Calculated properties

formula, space group, case, method, remark, theoretical band-gap energy [eV], lab value
InTe, C2/m, "-4.5% biaxial strain in the (001) plane, other dimensions held", PBE+D3(BJ), doubtful: the gap is so narrow that the bands may be crossed or inverted, 0.09, "unstrained InTe (tetragonal TlSe-type, I4/mcm): band gap = 0.4 eV (77 K, scanning tunnelling spectroscopy)"
Pb₃ZrTi₂O₉, Pmm2, +3% biaxial strain in the (010) plane, HSE06 hybrid DFT, -, 3.49, -
Ge₄SSe₂Te, Pm, -2.25% uniaxial strain along [010], B3PW91, -, 1.39, -
YCrO₃, R-3c, -1.5% biaxial strain in the (0001) plane, B3LYP, -, 4.41, -
InGa₃Se₃S, P3m1, "+2.4% biaxial strain in the (0001) plane, other dimensions held", HSE06@PBE, -, 1.04, -
GaP, R-3m, +2% biaxial strain in the (11-20) plane, DFT (PBE), -, 0.61, "unstrained GaP (phase not stated): band gap = 2.25 eV (298 K, from conductivity slope or optical absorption edge, not stated which)"
InGa3AlSb5, R3m, -, DFT-LDA, -, 0.00, -
VAl₃O₆, R3, -, DFT (PBE), -, 0.00, -
InGaAlN₃, P3m1, -1.5% biaxial strain in the (0001) plane, HSE06@PBE, -, 1.79, -
pyrite-type RuS₂, Pa-3, -, GW (G0W0@PBE), -, 0.51, "band gap = 1.4 eV (laurite, approximate value)"
C₂Si, P3m1, -2.4% biaxial strain in the (0001) plane, GW (G0W0@PBE), -, 1.90, -
3R-MoSSe, R3m, -, LDA (VWN), -, 0.63, "MoSSe (P3m1): band gap = 1.96 eV (film, 1 layer, 13 K, scanning tunnelling spectroscopy)"
Ba₂TiSnO₆, P4/mmm, -, HSE06 hybrid DFT, -, 3.04, -
Ba₂ZrTiO₆, P4mm, "+2% uniaxial strain along [100], other dimensions held", HSE03, -, 3.72, "unstrained Ba2ZrTiO6 (alloy, Pm-3m): band gap = 3.3 eV (diffuse reflectance)"
SnGe3SSe3, Pm, -1.5% uniaxial strain along [001], HSE06@PBE, -, 1.12, -
hexagonal Gd₂O₃, -, -, HSE06 hybrid DFT, "doubtful: the k-points may have missed a band edge, or a crossing of bands", 5.53, Gd2O3 (Ia-3): band gap = 5.4 eV (at an unstated temperature)
iron pyrite (FeS₂), -, -, HSE06 hybrid DFT, -, 2.37, -
NaFeO₂, C2/m, -1% uniaxial strain along [001], r2SCAN meta-GGA, -, 1.06, -
wurtzite GaN, P63mc, +1.2% biaxial strain in the (11-20) plane, GW (G0W0@PBE), -, 2.58, unstrained GaN (P63mc): band gap = 3.4 eV (bulk)
MgZnIn4O8, F-43m, -, WC, -, 1.52, -
Pb2SnTiO6, R3m, -1% biaxial strain in the (0001) plane, DFT (PBEsol), -, 2.58, -
W₂MoSi₆, C222, -2% biaxial strain in the (010) plane, HSE03, doubtful: so small a gap may close between the k-points, 0.05, -
BiScO₃, I4/mcm, -, HSE06 hybrid DFT, -, 1.78, -
CdPbS2, P-4m2, on the lattice of CdHgS2, HSE06@PBE, -, 1.02, -